First-principles data

* GeSi13 (space group R3): SCAN volume 20 Å³/atom
* Mn6InGaC2 (space group P4/mmm), +1.5% isotropic strain within the (001) plane: MACE-MPA-0 (machine-learned potential) volume 12 Å³/atom
* ZrMoCo4 (space group F-43m): SevenNet-l3i5 (machine-learned potential) volume 13 Å³/atom
* ZrSnS3Se (space group P3m1), -0.75% isotropic strain within the (0001) plane: rev-vdW-DF2 volume 23 Å³/atom
* Sr5Rh10Co4Si10 (space group Fmmm): PBE volume 17 Å³/atom
* orthorhombic V2O5 (space group Pmmn), +0.5% isotropic strain within the (100) plane: PBEsol volume 13 Å³/atom; vs observed: unstrained V2O5 (Pmmn): volume 12.91 Å³/atom (diffraction)
* PtNiGeSi (space group Pmc21), -1% isotropic strain within the (001) plane: PET-OMat-S (machine-learned potential) volume 14 Å³/atom
* SiO2 (space group Pna21), +1.5% isotropic strain within the (001) plane: PBE volume 16 Å³/atom; vs observed: unstrained SiO2 (P3121): volume 12.58 Å³/atom (diffraction)
* SbI3Cl8 (space group P-1), uniaxial strain ε = -0.5% along [100]: MACE-MPA-0+D3(BJ) (machine-learned potential) volume 33 Å³/atom; vs observed: unstrained SbI3Cl8 (P-1): volume 31.29 Å³/atom (diffraction)
* C49 TiSi2 (space group Cmcm): SevenNet-0 (machine-learned potential) volume 14 Å³/atom; vs observed: TiSi2 (Fddd): volume 14.14 Å³/atom (diffraction)
* TaNb3S8 (space group P2/m), -1.5% isotropic strain within the (001) plane: MACE-MPA-0 (machine-learned potential) (remark: doubtful: it relaxed to a cell whose proportions differ from the given one's by over 8%) volume 20 Å³/atom
* ZrSnSe4 (space group P-3m1), +2% isotropic strain within the (0001) plane: PET-OMat-S+D3(BJ) (machine-learned potential) volume 26 Å³/atom